{"formula": "Co3 Ga2 Sn2", "sg": "Cm", "xc": "PBE", "calculated density [g/cm³]": 8.028, "mean distance to the closest neighbouring atom [Å]": 2.469, "a [Å]": 11.89, "cell parameter along the b axis [Å]": 3.974, "lattice constant c [Å]": 5.082, "lattice angle β of the conventional cell [°]": 107.4}
{"formula": "gray selenium (Se)", "case": "+1% biaxial strain in the (0001) plane", "xc": "PBE+D3(BJ)", "mean atomic volume [Å³/atom]": 25, "experimental value": "unstrained Se (P3221): volume = 27.10 Å³/atom (diffraction)"}
{"formula": "Au1 Fe1 Ni1 Pt1", "sg": "Pmmm", "case": "at 2 GPa", "xc": "PBE", "average DOS within approximately ±0.4 eV of the Fermi level [states/eV per atom]": 0.977, "maximum spin magnetic moment on a single atom [Bohr magnetons]": 3.183}
{"formula": "Cd3 S1 Se2", "sg": "P3m1", "xc": "PBE", "remark": "without LO-TO splitting", "top zone-centre optical mode [cm^-1]": 256}
{"formula": "SrBaHf2O6", "sg": "P4/mmm", "xc": "PBE", "calculated density [g/cm³]": 7.787, "mean distance to the closest neighbouring atom [Å]": 2.247, "a [Å]": 4.166, "lattice constant c [Å]": 8.331, "avg. NN distance at the Hf site (6 neighbors) [Å]": 2.083}
{"formula": "Mo1 W1", "sg": "Cmmm", "case": "+1.6% biaxial strain in the (100) plane", "xc": "CHGNet 0.3.0 (machine-learned potential)", "E_strain [meV atom⁻¹]": 6.467, "mean biaxial stress (tension positive) [GPa]": 3.536}
{"formula": "Br3 Cl3 Cs2 V1", "sg": "R3m", "case": "at 3 GPa", "xc": "PBEsol", "average DOS within approximately ±0.2 eV of the Fermi level [states/eV per atom]": 0.673, "spin polarization P close to the Fermi level [%]": 100, "maximum spin magnetic moment on a single atom [Bohr magnetons]": 0.929}
{"formula": "Bi1 O6 Sr2 Ta1", "sg": "P4/mmm", "xc": "TPSS", "average DOS within approximately ±0.2 eV of the Fermi level [states/eV per atom]": 0.108}